First-principles data

Q: What does PBEsol give for a (11$\bar{2}$0) slab of Ga$_2$AlSbAs$_2$ in P3m1, No. 156 (8.3 Å film)?
A: The VBM depth below vacuum is 4.91 eV.

Q: What does PBE+D3(BJ) give for a (11$\bar{2}$0) slab of CdZnSe$_2$ in P3m1, No. 156 (6.3 Å film)?
A: The VBM depth below vacuum is 5.89 eV.

Q: What does LDA give for a (110) slab of zinc-blende ZnS in F$\bar{4}$3m, No. 216 (13.3 Å film)?
A: The VBM depth below vacuum is 6.05 eV.
Measurements on it find an ionisation energy of 7.5 eV ((110) face, photoemission).

Task: estimate the PBEsol result for a (0001) slab of GaAlO$_3$ in R$\bar{3}$, No. 148 (4.4 Å film).
Answer: VBM depth below vacuum 5.94 eV

Q: What does PBEsol+D3 give for a (110) slab of Cs$_2$NaInCl$_6$ in Fm$\bar{3}$m, No. 225 (7.4 Å film)?
A: The VBM depth below vacuum is 6.71 eV.

Q: What does HSE06 give for a two-dimensional crystal of BiSbTe$_3$ in R3m, No. 160 (3 layers) (remark: doubtful)?
A: The VBM depth below vacuum is 5.03 eV.

Task: estimate the PBE result for a (100) slab of CdHg$_4$Se$_5$ in I$\bar{4}$m2, No. 119 (6.6 Å film).
Answer: VBM depth below vacuum 5.33 eV

Q: What does PBEsol give for a (100) slab of GaAl$_2$P$_2$N in Imm2, No. 44 (3.6 Å film)?
A: The VBM depth below vacuum is 5.39 eV.

Q: What does PBE+D3(BJ) give for a two-dimensional crystal of bulk Janus 3R-MoSSe (4 layers) (remark: doubtful)?
A: The VBM depth below vacuum is 5.72 eV.

Q: What does LDA give for a (0001) slab of β-Si$_3$N$_4$ (4.3 Å film)?
A: The VBM depth below vacuum is 6.05 eV.

Q: What does PBE give for the (001) surface of MgC2 in I4/mmm (8.4 Å film)?
A: The VBM depth below vacuum is 6.81 eV.

Task: estimate the PBE result for a (010) slab of CdSbS$_2$Br in C2/m, No. 12 (7.8 Å film).
Answer: VBM depth below vacuum 6.07 eV

Q: What does PBE+D3(BJ) give for a two-dimensional crystal of W$_2$MoS$_3$Se$_3$ in Cm, No. 8 (1 layer) (remark: doubtful)?
A: The VBM depth below vacuum is 5.52 eV.

Task: estimate the PBE result for a (11$\bar{2}$0) slab of In$_2$GaAsSb$_2$ in P3m1, No. 156 (9.0 Å film).
Answer: VBM depth below vacuum 4.70 eV

Task: estimate the PBEsol result for a (10$\bar{1}$0) slab of Sn$_3$SeTe$_2$ in P$\bar{3}$m1, No. 164 (7.6 Å film).
Answer: VBM depth below vacuum 4.85 eV

Task: estimate the PBEsol result for a (11$\bar{2}$0) slab of HgZnSSe in P3m1, No. 156 (6.1 Å film).
Answer: VBM depth below vacuum 5.85 eV

Task: estimate the PW91 result for a (110) slab of B3 AlSb (6.6 Å film).
Answer: VBM depth below vacuum 4.90 eV
In experiments on the (110) surface of AlSb (F-43m), the ionisation energy is 5.15 eV (single crystal, (110) face, photoelectric threshold).

Task: estimate the PBEsol result for a (100) slab of CuSbS$_2$ in Pnma, No. 62 (12.0 Å film).
Answer: VBM depth below vacuum 5.11 eV
Experimentally, CuSbS2 (Pnma) has an ionisation energy of 4.98 eV (thermally treated, after in vacuo surface cleaning, residual Na and oxide, XPS).

Task: estimate the rSCAN result for a (001) slab of PbCl2-type BaI$_2$ (16.3 Å film).
Answer: VBM depth below vacuum 6.27 eV

Q: What does PBEsol give for a (10$\bar{1}$0) slab of wurtzite CdTe (15.9 Å film)?
A: The VBM depth below vacuum is 5.25 eV.
As measured, CdTe (F-43m) has an ionisation energy of 5.9 eV (sum of gap and electron affinity).

Task: estimate the PBE result for a (001) slab of PdTe$_2$ in Pa$\bar{3}$, No. 205 (6.6 Å film).
Answer: VBM depth below vacuum 4.84 eV

Q: What does HSE06 give for a (11$\bar{2}$0) slab of MgCd$_2$O$_3$ in P3m1, No. 156 (5.2 Å film)?
A: The VBM depth below vacuum is 6.37 eV.

Q: What does PBE+D4 give for the (11-20) surface of CdZnS2 in P3m1 (3.9 Å film)?
A: The VBM depth below vacuum is 6.28 eV.

Q: What does PBE give for the (100) surface of rutile HfO2 in P42/mnm (7.3 Å film)?
A: The VBM depth below vacuum is 7.55 eV.